DFT results

Calculations on C15 Pt2Ce with LDA yield an energy of formation of -0.96 eV/atom.
With vdW-DF2, we obtain for SnSr2Se5 (space group P2_12_12, orthorhombic) an energy of formation of -1.22 eV/atom.
Calculations on zinc oxide (ZnO) with vdW-DF3-opt2 yield an energy of formation of -1.58 eV/atom. As measured, it has a formation enthalpy of -348.28 kJ/mol (298.15 K).
Calculations on MnP-type platinum monogermanide (space group Pnma, orthorhombic) with RPBE yield an energy of formation of -0.45 eV/atom. Experiment gives it a formation enthalpy of -90.79 kJ/mol (direct synthesis calorimetry).